* SrCaSc2Sb2O2 (Pmm2): HSE06 formation enthalpy -2.18 eV atom⁻¹
* YInS3 (R3c): SevenNet-0 (machine-learned potential) elastic tensor component C44 17.14 GPa, max. Γ phonon freq. (computed cell) 304.4 cm⁻¹, VRH Poisson's ratio 0.381, longitudinal sound velocity v_l (polycrystalline) 4.781 km/s, v_t (polycrystal) 2.095 km/s, Debye temperature derived from elastic moduli 242.9 K
* PtCu4 (I4/m): PET-OMAD-S (machine-learned potential) minimum optical phonon frequency ω_min at the Γ point (imaginary modes negative) 130.3 cm⁻¹
* InAlSb2 (R3m), biaxial ε_∥ = +0.75%, (0001) plane: LDA volume 31.6 Å³ per atom
* Pb2TiNbO6 (P4/mmm), biaxial ε_∥ = -1%, (001) plane: HSE06 DOS within ~0.2 eV of E_F 0.199 states/eV per atom, E(ε) − E(0) 3.164 meV per atom, average of the two in-plane principal stresses (tension taken as positive) -3.990 GPa
* GaAl3N3As (Amm2), lattice parameters set to GaAl3N3P values: r2SCAN DOS within ~0.2 eV of E_F 0.065 states/eV per atom
* Ga5As4Sb (Imm2): PET-OMAD-S (machine-learned potential) volume 23.8 Å³ per atom
* Zr3AlC2 (P6_3/mmc), lattice parameters set to Ti3AlC2 values: PBEsol basal-plane resistivity due to electron-phonon scattering at room temperature 36.86 micro-ohm cm, phonon-induced electrical resistivity in the c direction at room temperature 150.5 micro-ohm cm, electron-phonon coupling constant λ 0.921, 300 K electron mean free path 4.264 nm
* NbMo5PtAl (Pmm2): MN15-L DOS within ~0.2 eV of E_F 0.842 states/eV per atom
* YSc3S8 (P1): r2SCAN average high-frequency dielectric constant 7.548, n_∞ (orientational average) 2.747
* Au2Cd (Immm): BEEF-vdW (remark: without LO-TO splitting) highest Γ-point phonon frequency 115 cm⁻¹
* In4AsPSb2 (I-4), ε_[001] = +1%, uniaxial: PBEsol minimum optical phonon frequency ω_min at the Γ point (imaginary modes negative) 43.63 cm⁻¹
* PbS (P2_1/m): PBEsol (remark: doubtful) average high-frequency dielectric constant 11.41, n_∞ (orientational average) 3.378 [experiment: PbS (Fm-3m): refractive index 3.91 (average index, visible light); PbS (NaCl type, Fm-3m): electronic permittivity 17.2 (300 K)]
* NbGe2 (I4/mmm): BEEF-vdW (remark: without LO-TO splitting) highest Γ-point phonon frequency 211 cm⁻¹
* MgPd5 (Cmmm): PET-MAD-S 1.6 (machine-learned potential) isotropic shear modulus μ (Hill approximation) 45.34 GPa, Young's modulus E in the Hill approximation 122.8 GPa, VRH Poisson's ratio 0.354, longitudinal sound velocity v_l (polycrystalline) 4.426 km/s, v_t (polycrystal) 2.103 km/s, Debye temperature derived from elastic moduli 285.5 K
* GaAsO4 (I4_1/amd): PBEsol harmonic average of the effective mass of holes over crystal directions 2.150 m_0
* Ba2Sr2As2O (I4/mmm): PBEsol harmonic average of the effective mass of holes over crystal directions 0.227 m_0, isotropic shear modulus μ (Hill approximation) 29.87 GPa, Young's modulus E in the Hill approximation 74.16 GPa, elastic tensor component C11 101.4 GPa, elastic tensor component C12 24.59 GPa
* Mg2RuGa (Imm2): PBEsol bulk resistivity at room temperature 24.7 micro-ohm cm
* InGaO3 (Pcca): r2SCAN+D3(BJ)-ATM calculated band gap 1.99 eV [experiment: InGaO3 (β-Ga2O3 type, C2/m): band gap 3.3 eV (approximate)]
* RuCuAl2 (Cm): PBEsol volume 13.1 Å³ per atom
* KLiO (Cmce), +2.25% shear deformation between [100] and [010]: r2SCAN minimum optical phonon frequency ω_min at the Γ point (imaginary modes negative) 31.77 cm⁻¹, average high-frequency dielectric constant 2.836, n_∞ (orientational average) 1.684
* Al2Se3 (Cc), biaxial ε_∥ = +1%, (001) plane: PBEsol minimum optical phonon frequency ω_min at the Γ point (imaginary modes negative) 47.00 cm⁻¹, average high-frequency dielectric constant 6.231, n_∞ (orientational average) 2.496
* Y3GaN (Pm-3m): vdW-DF3-opt2 volume 20.9 Å³ per atom
* Co2Ni3Ag (P4/mmm), biaxially strained by +1.5% in the (001) plane, cell otherwise fixed: PBEsol DOS within ~0.2 eV of E_F 1.085 states/eV per atom, near-E_F spin polarization -72.21 %, largest local magnetic moment (spin contribution) 1.780 Bohr magnetons, E(ε) − E(0) 6.858 meV per atom, average of the two in-plane principal stresses (tension taken as positive) 6.009 GPa
* Na2Ga2OSe3 (C2), ε_[010] = -1%, uniaxial: r2SCAN minimum optical phonon frequency ω_min at the Γ point (imaginary modes negative) 64.42 cm⁻¹, average high-frequency dielectric constant 4.706, n_∞ (orientational average) 2.169
* B2 CsI: r2SCAN calculated E_g (direct) 4.579 eV [experiment: band gap 6.0 eV (approximate, undoped)]
* Cd2Si (Fm-3m): vdW-DF-C09 DOS within ~0.2 eV of E_F 0.232 states/eV per atom, mean carrier speed at the Fermi energy 9.618 10⁵ m/s, isotropic shear modulus μ (Hill approximation) 18.10 GPa, Young's modulus E in the Hill approximation 49.76 GPa, elastic tensor component C11 89.32 GPa, elastic tensor component C12 54.67 GPa
* L10 NiFe (P4/mmm), +3.6% shear strain between [001] and [100]: MS1 magnetic moment per atom 1.71 μB per atom [experiment: unstrained NiFe (alloy, Fm-3m): saturation moment per atom 1.64 μB (magnetic induction)]
* Ag3SbS2Te2 (C2): PBEsol minimum optical phonon frequency ω_min at the Γ point (imaginary modes negative) 25.26 cm⁻¹
* InGa2AlP4 (P3m1): HSE06 calculated E_g (direct) 1.861 eV
* GaAl2N3 (Imm2): r2SCAN volume 10.7 Å³ per atom
* TiTaNbIr (F-43m): PBEsol DOS within ~0.2 eV of E_F 0.737 states/eV per atom, mean carrier speed at the Fermi energy 3.722 10⁵ m/s, isotropic shear modulus μ (Hill approximation) 96.22 GPa, Young's modulus E in the Hill approximation 253.1 GPa, elastic tensor component C11 378.8 GPa, elastic tensor component C12 152.5 GPa